DFT-PBEsol predicts that Na$_{2}$NbOsO$_{6}$ [R$\bar{3}$] has a density of states N(E) averaged over approximately E$_{F}$ ± 0.2 eV of 0.398 states/eV per atom.

GLLB-SC gives Cs$_{2}$SrV$_{4}$O$_{12}$ [P4/mmm] (+1.5% uniaxial strain along [001]) a calculated lowest direct band-gap energy E$_{dir}$ of 4.338 eV.

PET-MAD-S 1.6 (machine-learned potential) gives ordered Cd$_{0.5}$Hg$_{0.5}$S [P3m1] (+2.4% biaxial strain in the (10-10) plane) an E$_{strain}$ of 6.628 meV per atom and a mean biaxial stress (tension positive) of 1.728 GPa.

PBE+D3 gives cubic CsCdCl$_{3}$ [Pm$\bar{3}$m] (+3% biaxial strain in the (001) plane) a cell volume per atom of 31 Å^3/atom. Measurements on unstrained CsCdCl3 (Pm-3m) find a volume of 28.12 Å³/atom (diffraction).

DFT (LDA) gives TiCo$_{2}$Hg [Fm$\bar{3}$m] (remark: doubtful) a density of states N(E) averaged over approximately E$_{F}$ ± 0.2 eV of 0.355 states/eV per atom.

MACE-MPA-0 (machine-learned potential) predicts that SnGe2O6 [C222] has a cell volume per atom of 19 Å^3/atom.

DFT-r2SCAN predicts that B20 MnSi (-1.5% biaxial strain in the (001) plane) has a density of states N(E) averaged over approximately E$_{F}$ ± 0.2 eV of 0.563 states/eV per atom, a spin polarization near the Fermi level of 11.81 % and a maximum atom-resolved spin moment of 1.929 μB. Experimentally, unstrained MnSi (cubic B20, P213) has an ordered moment of 0.4 μB (for Mn, 0 K).

DFT-HSE06 predicts that wurtzite SiGe [P63mc] has a calculated bandgap of 1.1 eV. In experiments on Si0.5Ge0.5 (alloy, amorphous), the optical gap is 1.45 eV (film, hydrogenated a-Si,Ge:H, about 50 at.% Ge, glow discharge, Tauc plot).

TPSS gives TiSiO$_{4}$ [Cmmm] an incompressibility of 256 GPa.

PET-OMAD-S (machine-learned potential) gives K$_{3}$P [P6$_{3}$/mmc] a heat of formation of -0.2 eV per atom.

DFT (LDA) predicts that B$_{3}$P$_{2}$As [I$\bar{4}$m2] (+1% uniaxial strain along [100]) has an electron effective mass m* of 0.33 mₑ.

PBE+D3(BJ) predicts that CuSb$_{2}$GaTe$_{5}$ [P3m1] (+2.4% biaxial strain in the (0001) plane) has a density of states N(E) averaged over approximately E$_{F}$ ± 0.2 eV of 0.321 states/eV per atom and a mean biaxial stress (tension positive) of 1.650 GPa.

DFT-r2SCAN gives CuPt-type In$_{0.5}$Ga$_{0.5}$As (+2.4% biaxial strain in the (0001) plane) a calculated lowest direct band-gap energy E$_{dir}$ of 0.239 eV. In experiments on unstrained In0.5Ga0.5As (alloy, F-43m), the band gap is 0.75 eV.

DFT-PBEsol predicts that NaLaTi2O6 [P4/mmm] has a cell volume per atom of 12 Å^3/atom.

DFT-PBE predicts that Ca2BiNbO6 [P4/mmm] (remark: doubtful: it includes the strain energy of another functional's geometry) has a heat of formation of -2.1 eV per atom.

CHGNet 0.3.0 (machine-learned potential) predicts that SrCeO$_{3}$ [P3m1] (+1.6% biaxial strain in the (0001) plane) has an E$_{strain}$ of 4.955 meV per atom and a mean biaxial stress (tension positive) of 3.099 GPa.